First-principles data

Task: estimate the rVV10 result for TeOSe (space group P2₁/m, No. 11).
Answer: volume 21.2 Å³ per atom

Q: What does LDA give for rhombohedral selenium (space group R-3, No. 148) (at a pressure of 2 GPa)?
A: The volume is 22.5 Å³ per atom.
In experiments on Se (R-3) at ambient pressure, the volume is 27.51 Å³/atom (diffraction).